Task: estimate the PBE result for the (11$\bar{2}$0) facet of Ga$_{3}$AsSb$_{2}$ (#156) (t$_{film}$ = 6.4 Å).
Answer: ionization energy 4.7 eV

Task: estimate the TPSS result for Zr substituting for Hf in HfTi2C3 (P-3m1) (1 in 4).
Answer: DOS within ~0.4 eV of E$_{F}$ 0.156 states/eV per atom

Q: What does PET-OMAD-S (machine-learned potential) give for S (Pm-3m)?
A: The mean atomic volume is 16 Å³ per atom.
In experiments on S (Fddd), the volume is 26.15 Å³/atom (293 K, diffraction).

Task: estimate the PBE result for the (010) facet of TaWMo (#42) (t$_{film}$ = 6.9 Å).
Answer: DOS within ~0.2 eV of E$_{F}$ 0.983 states/eV per atom

Q: What does PBE give for the (11$\bar{2}$0) facet of ordered InP$_{0.5}$As$_{0.5}$ (#166) (t$_{film}$ = 3.9 Å)?
A: The DOS within ~0.2 eV of E$_{F}$ is 0.303 states/eV per atom.

Q: What does revPBE+D3 give for c-boron phosphide?
A: The v$_{L}$ (polycrystal) is 11.36 km s⁻¹, the transverse elastic wave velocity in the polycrystal is 7.444 km s⁻¹ and the elastic Debye temperature θ$_{D}$ is 1071 K.
When BP (F-43m) is measured, the Debye temperature is 985 K.

Task: estimate the r2SCAN result for the (111) facet of face-centered cubic zirconium (t$_{film}$ = 10.3 Å).
Answer: surface energy 1.6 J/m²
In experiments on Zr (α (hcp), P63/mmc), the mean surface energy is 1.9 J/m².

Task: estimate the PBEsol result for a (0001)-oriented film of ruthenium (Ru) (≈13 Å thick, Ru → Fe substitution at the outermost Ru sites).
Answer: thickness excluding van der Waals radii 10.39 Å

Q: What does PET-OMat-S (machine-learned potential) give for the (100) facet of pyrite-type palladium diselenide (t$_{film}$ = 9.3 Å)?
A: The surface energy is 0.2 J/m².

Task: estimate the r²SCAN+D3(BJ) result for a 2D sheet of BiSbSe$_{3}$ (#160) (layer number N = 1) (remark: doubtful: it includes the strain energy of another functional's geometry).
Answer: enthalpy of formation -0.3 eV per atom

Q: What does PBE give for a neutral Na-on-Sb antisite in NaAg2SbS4 (I-42m) (32-atom cell) (remark: doubtful)?
A: The cell spin magnetic moment is 4 μ_B and the maximum local spin moment is 0.310 μ_B.

Task: estimate the PET-OMat-S (machine-learned potential) result for neutral antisite chromium on the molybdenum sublattice in W$_{2}$MoCrN$_{4}$ (#156) (32-atom supercell, elemental reference states).
Answer: formation energy E$_{f}$ -0.1 eV

Q: What does PET-OMAD-S (machine-learned potential) give for a neutral lithium vacancy defect (next to 3 Ga, 4 In and 7 Li) in Li$_{3}$InGa (#160) (35-atom supercell, elemental reference states)?
A: The formation energy E$_{f}$ is 0.8 eV.

Task: estimate the SevenNet-0 (machine-learned potential) result for the (110) facet of austenite (iron) (t$_{film}$ = 9.9 Å).
Answer: surface energy 2.0 J/m²
As measured, Fe (γ, Fm-3m) has a mean surface energy of 2.1 J/m² (polycrystal).

Q: What does LDA give for the (11$\bar{2}$0) facet of SrMg$_{2}$N$_{2}$ (#164) (t$_{film}$ = 5.5 Å)?
A: The ionization energy is 3.6 eV.

Q: What does PBE+rVV10L give for the (100) surface of HfCoNiSi2 (I-4m2) (7.4 Å film)?
A: The DOS within ~0.2 eV of E$_{F}$ is 0.767 states/eV per atom.

Q: What does PBE give for the (100) facet of Lu$_{2}$Pd$_{2}$In (#127) (t$_{film}$ = 7.5 Å) (remark: doubtful)?
A: The DOS within ~0.2 eV of E$_{F}$ is 0.662 states/eV per atom.

Task: estimate the rev-vdW-DF2 result for Si$_{4}$Ge$_{3}$C (#156).
Answer: DOS within ~0.4 eV of E$_{F}$ 0.132 states/eV per atom

Q: What does PBE give for the (110) facet of gallium phosphide (GaP) (t$_{film}$ = 11.6 Å)?
A: The computed E$_{g}$^dir is 1.693 eV.
In experiments on bulk GaP (sphalerite, F-43m), the smallest direct gap is 2.9 eV.

Q: What does PBEsol0 give for SnGeSi$_{2}$O$_{8}$ (#1)?
A: The computed band gap is 5.5 eV.

Q: What does PBEsol give for the (100) facet of manganese selenite (MnSeO$_{3}$) (#62) (t$_{film}$ = 12.0 Å) (remark: not the ground state)?
A: The maximum local spin moment is 3.996 μ_B.

Task: estimate the PBE result for corundum-type titanium(III) oxide (remark: doubtful).
Answer: DOS within ~0.2 eV of E$_{F}$ 0.443 states/eV per atom

Q: What does RPBE give for the (100) facet of Pb$_{6}$S$_{5}$Se (#12) (t$_{film}$ = 6.4 Å) (remark: doubtful: it includes the strain energy of another functional's geometry)?
A: The surface energy is 0.4 J/m².

Task: estimate the PBE result for the (101) facet of LaCo$_{2}$Ge$_{2}$ (#139) (t$_{film}$ = 11.4 Å).
Answer: DOS within ~0.2 eV of E$_{F}$ 0.909 states/eV per atom

Q: What does r2SCAN give for C substituting for N in Hf3ZnN (Cmcm) (1 in 6)?
A: The DOS within ~0.4 eV of E$_{F}$ is 0.536 states/eV per atom.

Q: What does PBEsol give for Ni$_{6}$CuIn$_{5}$ (#25)?
A: The computed band gap is 0.0 eV.

Q: What does PBE give for KNaPbN$_{2}$ (#115)?
A: The DOS within ~0.4 eV of E$_{F}$ is 0.319 states/eV per atom.

Q: What does PBE+D3 give for a (11-20)-oriented Cd2AsBr surface (P3m1, No. 156) (t_film = 9.0 Å)?
A: The CBM depth below vacuum is 4.3 eV.

Task: estimate the PBE result for a carbon dopant on a nitrogen site (next to 3 Si) in Hf$_{3}$Si$_{3}$N$_{8}$ (#146) (dopant: C, 12.5%).
Answer: cell parameter a 9.406 Å, cell length c 6.685 Å, average distance from the impurity site to the 3 nearest atoms 1.909 Å and relative change in volume per atom 2.258 %

Q: What does PBEsol give for Y$_{2}$Al$_{3}$In$_{3}$N$_{8}$ (#166)?
A: The mean atomic volume is 11 Å³ per atom.

Task: estimate the HSE06 result for a 2D sheet of phosphorus (P) (biaxially strained in-plane by +0.8%).
Answer: computed largest energy gap near the Fermi level 1.725 eV and computed E$_{LUMO}$ − E$_{HOMO}$ 1.725 eV

Q: What does PBE give for B$_{4}$N$_{3}$P (#8)?
A: The computed band gap is 0.8 eV.